Calculated properties

antiperovskite AlCTi3, [110] axis strained uniaxially by +2.25% / SevenNet-l3i5 (machine-learned potential) (remark: without LO-TO splitting) / highest zone-center phonon: 604 cm-1
cadmium tin arsenide (space group P-4m2) / HSE06 (remark: doubtful: it includes the strain energy of another functional's geometry) / formation energy: -0.18 eV/atom [observed: CdSnAs2 (I-42d): formation enthalpy -60.7 kJ/mol]
rock-salt ZrN (space group Fm-3m) / r2SCAN+D3(BJ) / volume: 11.9 Å³/atom [observed: volume 11.99 Å³/atom (diffraction)]
AsCsNa2 (space group Fm-3m) / SCAN / volume: 28.6 Å³/atom
BaNa4P2 (space group R-3m) / PBEsol (remark: doubtful) / mean electronic relative permittivity: 8.497 / long-wavelength refractive index (mean over directions): 2.915
CuHg2InTe4 (space group Cm) / vdW-DF3-opt1 / lowest optical phonon at the zone centre (negative if imaginary): 15.65 cm⁻¹
bismuth selenobromide (space group P2_1/m), at the lattice parameters of BiTeBr / DD-r2SCANH+SOC / calculated band gap: 1.67 eV [observed: unstrained BiSeBr (Pnma): optical gap 1.54 eV (light polarised E perpendicular to c)]
Hf2RhZn (space group P4/mmm) / LDA / density of states within about 0.2 eV of the Fermi level: 0.585 states/eV per atom / mean Fermi velocity: 4.235 10⁵ m/s
mercury(II) molybdate (space group C2/c), [100] axis strained uniaxially by +1.6% / r2SCAN (remark: without LO-TO splitting) / highest zone-center phonon: 926 cm-1
InSbSe3 (space group Cmc21), -3% uniaxial strain along [100] / rVV10 (remark: without LO-TO splitting) / highest zone-center phonon: 210 cm-1
LiPtZn (space group I4mm) / HSE06 / volume: 13.4 Å³/atom
Ca2TeI2 (space group R-3m) / LDA / calculated smallest direct gap: 3.131 eV
FeMnSi4 (space group P4/mmm) / PET-OMat-S (machine-learned potential) / volume: 12.8 Å³/atom
LaNRu2Si2 (space group I4/mmm), [110] axis strained uniaxially by +1.5% / r2SCAN / density of states within about 0.2 eV of the Fermi level: 0.217 states/eV per atom / energy relative to the unstrained cell: 1.974 meV/atom / uniaxial stress, positive in tension: 2.803 GPa
Br3I5O2W2 (space group P1) / r2SCAN+rVV10 / formation energy: -1.02 eV/atom
bismuth selenoiodide (space group P6_3mc) / rVV10 / bulk modulus: 25 GPa
Li3O4Rb5 (space group P-43m) / LDA / electron effective mass: 0.39 m_e
Mo3ReSe8 (space group P-6m2) / r2SCAN+D3(BJ) (remark: without LO-TO splitting) / highest zone-center phonon: 354 cm-1
Rh2Ta (space group Cmmm), (001) in-plane biaxial strain of -0.8% / PBEsol / lowest optical phonon at the zone centre (negative if imaginary): 92.31 cm⁻¹
Ba3Cd2Rh6Zn (space group C2/m) / r2SCAN / mean distance from Zn to its 6 nearest neighbours: 2.593 Å / mean distance from Cd to its 6 nearest neighbours: 2.684 Å
Cd4PbSTe4 (space group R3m) / PBEsol (remark: without LO-TO splitting) / highest zone-center phonon: 253 cm-1
BaBi2Cu2La (space group P-3m1) / PBEsol (remark: without LO-TO splitting) / highest zone-center phonon: 170 cm-1
CuGaNiRu (space group F-43m) / rVV10 (remark: without LO-TO splitting) / highest zone-center phonon: 229 cm-1
BeCd2MgSe4 (space group P-42m) / PBEsol / hole mass (harmonic mean over directions): 0.343 m_e / shear modulus (Hill average): 20.54 GPa / Young's modulus (Hill average): 54.92 GPa / elastic constant C11: 75.81 GPa / elastic constant C12: 47.23 GPa / elastic constant C13: 47.55 GPa
Cd2Se5Zn3 (space group Imm2) / WC / calculated band gap: 0.71 eV
Cu4In2La (space group I4/mmm), at the lattice parameters of LaPd4In2 / r2SCAN+SOC / density of states within about 0.2 eV of the Fermi level: 0.367 states/eV per atom
IrRuSe6Sr (space group P312) / PBEsol (remark: without LO-TO splitting) / highest zone-center phonon: 224 cm-1
AsPS8Sc2 (space group P1) / r2SCAN+D3(BJ) / volume: 22.3 Å³/atom
Ti2Pd2GeSi (space group R3m), +2.4% biaxial strain in the (0001) plane / r2SCAN / lowest optical phonon at the zone centre (negative if imaginary): 60.36 cm⁻¹
Ti2MoWGe4Si4 (space group C222) / PET-MAD-S 1.6 (machine-learned potential) / transverse speed of sound in a polycrystal: 3.934 km/s / elastic Debye temperature: 532.2 K
La2Zn2Zr3 (space group R3m) / HSE06 / density of states within about 0.2 eV of the Fermi level: 0.565 states/eV per atom
Ca3O4Zn (space group Cmmm) / rigid-ion Morse (force field) (remark: without LO-TO splitting) / highest zone-center phonon: 638 cm-1